U (Im-3m): calculated and measured properties

Lattice constant a: calculated: r2SCAN 3.404 Å | lab: 3.524 Å (γ, bcc, above 776 C); 3.534 Å (γ, A2 (bcc), phase stable above 776 C); 3.53 Å (γ, bcc)
Band gap: calculated: PBEsol 0.00 eV; HSE06 0.00 eV; r2SCAN 0.00 eV; PBEsol+SOC 0.00 eV; vdW-DF2 0.00 eV; LAK 0.00 eV; LDA 0.00 eV | lab: 0 eV (γ (bcc), a metal, no gap)
Volume: calculated: r2SCAN 19.72 Å³/atom; PET-OMat-S (machine-learned potential) 20.16 Å³/atom; vdW-DF2 24.01 Å³/atom; PBEsol 19.16 Å³/atom; HSE06 19.35 Å³/atom | lab: 22.22 Å³/atom (diffraction); 22.03 Å³/atom (diffraction)
Density: calculated: r2SCAN 20.05 g/cm³ | lab: 18060 kg/m³, or 18.06 g/cm³ (γ (bcc), stable above 774 C)